First-principles data

Experiment gives unstrained Gd2O3 (Ia-3) a highest zone-centre phonon of 569 cm⁻¹ (powder, Raman). At the rigid-ion Morse (force field) level, hexagonal Gd2O3 in P-3m1 (-3% uniaxial strain along [1-100]) (remark: without LO-TO splitting) shows a highest optical phonon frequency at Γ of 493 cm⁻¹.
At the PET-OMat-S (machine-learned potential) level, HfTiW2Si4 in Pm shows a cell volume per atom of 15 Å³ per atom.